Calculated properties

We ran LDA on C substituting for P (next to 6 Ti) in HfTi3As2P2 in P3m1 (1 in 8) and found that its density of states N(E) averaged over approximately E_F ± 0.4 eV is 0.414 states/eV per atom.
We ran HSE06@PBE on β-InSe in P6_3/mmc and found that its computed lowest direct bandgap is 1.069 eV. As measured, it has a band gap of 1.28 eV.
When delafossite PdCoO2 in R-3m is calculated with HSE06, the computed energy band gap is 0.0 eV. In the lab, PdCoO2 (R-3m) shows a band gap of 0 eV (a metal, no gap).
When a neutral P-on-As antisite (P(As)) (site 2 of 3) in Ga6PAs5 in P-4m2 (24 atoms per supercell, pure elements as reference) is calculated with SCAN (remark: doubtful: it includes the strain energy of another functional's geometry), the formation energy E_f is -0.1 eV.
When SnGeTe in P2_1/m is calculated with optB88-vdW, the atomic volume is 33 Å³ per atom.
When BaRhCoSn2 in P4/nmm is calculated with PBEsol, the atomic volume is 22 Å³ per atom.
When CoAuSn2 in P-3m1 is calculated with PET-OMat-S (machine-learned potential), the K_0 is 94 GPa.
We ran HISS on Sr3CaFe4O12 in Amm2 and found that its largest on-site spin moment is 3.743 μ_B.
We ran HSE06 on the (010) facet of Ga5P3As2 in Cm (5.9 Å thick) and found that its computed energy band gap is 1.0 eV. In the lab, bulk GaAs0.4P0.6 (alloy, F-43m) shows a band gap of 2.1 eV (300 K).
We ran LDA on Ag replacing Si (Ag(Si)) in B20 CoSi in P2_13 (6.25% Ag doping) (remark: doubtful: the moment doesn't fit the electron count, so bands are partly filled on this k-mesh) and found that its net magnetic moment of the simulation cell (spin only) is 1.724 μ_B and its largest on-site spin moment is 0.196 μ_B.
When a neutral vacancy on the Pb sublattice (V(Pb)) (site 1 of 3) in Pb3Sn3Se2Te4 in Cm (cell size N_atoms = 36) is calculated with HSE06, the computed largest gap near E_F is 0.635 eV and the computed ε(lowest unoccupied) − ε(highest occupied) is 0.000 eV.
We ran r²SCAN on a neutral vacancy on the Mo sublattice (V(Mo)) (next to 8 Mo) in TiTa2Mo5 in I4/mmm (cell size N_atoms = 32) and found that its density of states N(E) averaged over approximately E_F ± 0.4 eV is 0.861 states/eV per atom.
When Se replacing Cl (Se(Cl)) in Tl2TiFCl4 in P4/mmm (on 1 of 16 sublattice sites) is calculated with r²SCAN (remark: doubtful), the computed largest gap near E_F is 1.094 eV.
We ran HSE12 on the (010) facet of Ga4NP2As in Cm (7.4 Å thick) and found that its VBM depth below vacuum is 6.1 eV.
When Zr4IrPt7Ag4 in C2 (far pair) is calculated with PET-MAD-S 1.6 (machine-learned potential), the pair binding energy (negative = bound) is 0.053 eV.
When FePtPdNi in I-4m2 is calculated with PBEsol (remark: without LO-TO splitting), the highest optical phonon frequency at Γ is 238 cm-1.